| compound | space group | theory | cell volume per atom [Å³/atom] | experimental value |
|---|---|---|---|---|
| NaSbSSe | R3m | GGA-PBE | 24.8 | - |
| orthorhombic Ca2Rb2Cs3As3 | Imm2 | r²SCAN | 38.2 | - |
| 2H-PbI2 | P-3m1 | SevenNet-l3i5+D3(BJ) (machine-learned potential) | 42.0 | volume 41.79 Å³/atom (diffraction) |
| bct Si | I4/mmm | GFN1-xTB (tight binding) | 23.1 | Si (Fd-3m): volume 20.02 Å³/atom (diffraction) |
| C14 Laves phase Os2Lu | - | PET-OMat-S (machine-learned potential) | 17.6 | - |
| rock-salt ZnO | Fm-3m | GGA-PBEsol | 9.7 | ZnO (P63mc): volume 11.90 Å³/atom (293 K, diffraction) |
| CaGe2Sn3O6 | Cm | GGA-PBEsol | 16.4 | - |
| ScCoSn | Fmmm | GGA-PBE | 18.0 | - |
| hexagonal MoSSe | P6_3mc | DFT-LDA | 18.2 | - |
| tetragonal ordered Hf0.5Zr0.5N | P4/mmm | GGA-PBEsol | 11.6 | - |
| cubic In4ZnMgO8 | F-43m | r²SCAN | 12.7 | - |
| monoclinic TiZnO3 | C2/m | MACE-MPA-0+D3(BJ) (machine-learned potential) | 11.5 | - |
| alpha-PbO2-type SnO2 | - | GGA-PBE | 12.4 | SnO2 (P42/mnm): volume 11.92 Å³/atom (diffraction) |
| cubic In4PN3 | P-43m | PET-MAD-S 1.6 (machine-learned potential) | 17.8 | - |
| orthorhombic B3P2N | Cmc2_1 | GFN1-xTB (tight binding) | 9.6 | - |
| hexagonal Fe2As | P-62m | PET-OMat-S (machine-learned potential) | 12.5 | Fe2As (P4/nmm): volume 13.10 Å³/atom (diffraction) |
| monoclinic ordered Sc0.75In0.25N | C2/m | GGA-PBEsol | 11.6 | - |
| monoclinic SnPbO2 | P2_1/m | rev-vdW-DF2 | 19.2 | - |
| hexagonal ZnNa6Se4 | P6_3mc | r²SCAN | 24.1 | - |
| fluorite CdF2 | Fm-3m | GGA-PBE | 13.7 | volume 13.03 Å³/atom (diffraction) |
| Cs3P2Cl9 | P-3m1 | r²SCAN | 30.1 | - |
| HfZrC2 | R-3m | GGA-PBE | 12.8 | - |
| orthorhombic Ga2InN3 | Cmc2_1 | PET-OMat-S (machine-learned potential) | 13.0 | - |
| rhombohedral PbBeAs2 | R3m | PET-OMAD-S (machine-learned potential) | 23.0 | - |